BaAsS₂ (P2₁/c, monoclinic); r²SCAN+rVV10; gap slope with pressure 6.6 meV/GPa; calculated gap slope with log volume -0.21 eV; hydrostatic bulk modulus 32.7 GPa
beta-copper gallium oxide; DFT-r2SCAN; density 5.76 g/cm³; vs measured: CuGaO2 (R-3m): density = 6.034 g/cm³ (X-ray)
MnFe3Al (P21/c); DFT-r2SCAN; states at the Fermi level per eV per atom of its element (Mn 3d) 0.55; states at the Fermi level per eV per atom of its element (Fe 3d) 0.54; states at the Fermi level per eV per atom of its element (Al 3p) 0.23
AlPt₂Sc₄ (R-3m, rhombohedral); DFT-r2SCAN; plasma frequency 2.42 eV; rms Fermi velocity 2.63 ×10⁵ m/s; resistivity times mean free path 23.7 ×10⁻¹⁶ Ω m²; lowest plasma frequency 2.14 eV; highest plasma frequency 2.55 eV; resistivity times mean free path along best axis 22.0 ×10⁻¹⁶ Ω m²
MoCrO₄Cl (C2/m, monoclinic); r²SCAN+U; energy above hull 13 meV/atom; density 3.57 g/cm³
Ba2Au3In4Ge (P-4m2); DFT-r2SCAN; quadrupole coupling size (Ge) 49.7 MHz; highest NQR line (Ge) 8.29 MHz
ferrous pseudobrookite (iron dititanate); r²SCAN+U; electron density of states mass 5.0 m_e; effective density of conduction states at 300 K 2.8e+20 per cm³; distance to the next conduction band of its spin 0.02 eV; hole mass 24 m_e; hole density of states mass 12 m_e; effective density of valence states at 300 K 9.9e+20 per cm³
InAg₆Cl₁₂ (R-3, rhombohedral); r²SCAN+rVV10; field gradient Vzz (Ag) -3.79 ×10²¹ V/m²; field gradient's asymmetry (Ag) 0.61; field gradient Vzz (In) 0.33 ×10²¹ V/m²; field gradient's asymmetry (In) 0.00; quadrupole coupling size (In) 6.25 MHz; highest NQR line (In) 1.04 MHz
SnGa₄Rh₅ (P4/mmm, tetragonal); DFT-r2SCAN; states at the Fermi level per eV per atom of its element (Rh 4d) 0.39; states at the Fermi level per eV per atom of its element (Ga 4s) 0.047; states at the Fermi level per eV per atom of its element (Ga 4p) 0.10; states at the Fermi level per eV per atom of its element (Sn 5s) 0.089; states at the Fermi level per eV per atom of its element (Sn 5p) 0.25
Rh2O3(III)-type indium oxide; DFT-r2SCAN; gap slope with pressure 36.4 meV/GPa; calculated gap slope with log volume -6.42 eV; calculated least direct gap slope with log volume -6.22 eV; hydrostatic bulk modulus 176 GPa; vs measured: bulk modulus = 189 GPa (powder, synchrotron XRD in a diamond anvil cell)
Rh₃SmC (Pm-3m, cubic); DFT-r2SCAN; wavelength (dip in reflectance) 700 nm; reflectance (dip in reflectance) 48 %
FeTaZr (Amm2, orthorhombic); DFT-r2SCAN; volume 17.5 Å³/atom
PbCo₂(HPO₄)(PO₄)(OH)·H₂O (P2₁/m, monoclinic); r²SCAN+U; mean Bader basin volume (Pb) 21.2 Å³; mean Bader basin volume (Co) 9.4 Å³; mean Bader basin volume (H) 1.6 Å³; mean Bader basin volume (P) 2.8 Å³; mean Bader basin volume (O) 14.0 Å³
Ni₉Fe₂Ti (P4/mmm, tetragonal); DFT-r2SCAN; electrons per atom (filled shells, Ti 3d) 3.0; band centre from the Fermi level (filled shells, Ti 3d) -2.91 eV; electrons per atom (filled shells, Fe 3d) 6.5; band centre from the Fermi level (filled shells, Fe 3d) -3.88 eV; electrons per atom (filled shells, Ni 3d) 8.8; band centre from the Fermi level (filled shells, Ni 3d) -2.39 eV
SrS₃O₉ (P2₁, monoclinic); r²SCAN shifted to the HSE06 gap; onset of direct absorption at 1 per μm 5.09 eV; calculated onset above band gap 0.07 eV; onset of direct absorption at 10 per μm 5.10 eV; direct absorption at 589 nm 0.00 per μm; efficiency of an ideal solar cell 0.5 μm thick by direct absorption 0.0 %
Zr5RuCu4 (P4/mmm); DFT-r2SCAN; volume 17.3 Å³/atom